Simulation summary

TaV3Ir2Co4 (Pmc21) was studied in SevenNet-0 (machine-learned potential) (remark: doubtful: the cells may differ in a second way, such as a distortion that only some of them made, so their differences needn't come from the stated change), where its ΔE relative to the Amm2 configuration equals -28.61 meV per atom.
MoIr3Si5 (P3m1, #156) was studied in r²SCAN, where its c33 equals 346.4 GPa, its c44 equals 53.30 GPa, its Hill-averaged Poisson ratio equals 0.370, its vL (polycrystal) equals 5.532 km/s, its isotropic aggregate VS equals 2.512 km/s and its θD^el equals 336.6 K.
1T'-tantalum(IV) telluride (C2/m, #12) (at 4.5 GPa) was studied in rev-vdW-DF2, where its calculated energy band gap equals 0.0 eV. In experiments on TaTe2 (C2/m) at ambient pressure, the band gap is 0 eV (metallic, no gap).
Cr2B3 (Cmcm) (-0.5% uniaxial strain along [010]) was studied in r²SCAN, where its volume equals 8 A^3/atom. Measurements on unstrained Cr2B3 (Cmcm) find a volume of 8.10 Å³/atom (diffraction).
Within r²SCAN, Ca2Co2CuO5 (Amm2) (+1% biaxial strain in the (001) plane) is found to have a magnetic moment of 0.5 Bohr magnetons per atom.
Within AM05, TaRuFeIn (F-43m) is found to have an electronic DOS in a window of about ±0.2 eV centered on the Fermi energy of 0.227 states/eV per atom, an avg. Fermi velocity vF of 2.284 10⁵ m/s, a polycrystalline shear modulus in the Voigt-Reuss-Hill approximation of 111.0 GPa, an E_VRH of 287.3 GPa, a c11 of 366.0 GPa and a c12 of 166.4 GPa.
BaAg2GeS3Se (P21, #4) (-3% (100) biaxial strain) was studied in mBEEF, where its calculated energy band gap equals 1.1 eV.
Within GGA-PBEsol, Cu2Al3 (I4/mmm, #139) is found to have an electronic DOS in a window of about ±0.2 eV centered on the Fermi energy of 0.337 states/eV per atom.